Within DFT-PBEsol, Ga5P2As2Sb (I-4m2) is found to have an enthalpy of formation of -0.3 eV/atom. CsSn₂Cl₅ (I4/mcm, no. 140) was studied in SCAN (remark: doubtful: it includes the strain energy of another functional's geometry), where its enthalpy of formation equals -1.5 eV/atom. Within DFT-PBEsol, magnesium tantalate (P4₂/mnm, no. 136) is found to have an enthalpy of formation of -3.0 eV/atom. Within DFT-r2SCAN, CdHgSeTe (P3m1, no. 156) (remark: doubtful: it includes the strain energy of another functional's geometry) is found to have an enthalpy of formation of -0.4 eV/atom. K₂TaNbO₆ (P4/mmm, no. 123) was studied in DFT (LDA) (remark: doubtful: it includes the strain energy of another functional's geometry), where its enthalpy of formation equals -3.0 eV/atom. Experimentally, TaC (Fm-3m) has a formation enthalpy of -142 kJ/mol (298 K). zinc blende tantalum carbide was studied in PW91 (remark: doubtful: it includes the strain energy of another functional's geometry), where its enthalpy of formation equals -0.1 eV/atom. When FeGa3 (P42/mnm) is measured, the formation enthalpy is -99.2 kJ/mol, or -0.257 eV/atom (powder, 298 K, direct synthesis calorimetry). Within DFT-PBE, iron trigallide (P4₂/mnm, no. 136) is found to have an enthalpy of formation of -0.2 eV/atom. AlGa5As4Sb2 (P1) was studied in PET-OMat-S (machine-learned potential), where its enthalpy of formation equals -0.3 eV/atom. BaNbS3 (P63/mmc) was studied in DFT-r2SCAN, where its enthalpy of formation equals -1.8 eV/atom. Within PBE+D3(BJ), Cd2BrCl3 (Fmm2) is found to have an enthalpy of formation of -1.1 eV/atom. Ba₂NbRuO₆ (Fm3̄m, no. 225) was studied in DFT-PBE, where its enthalpy of formation equals -2.4 eV/atom. TiSnS4 (Imma) was studied in DFT-PBEsol, where its enthalpy of formation equals -0.8 eV/atom.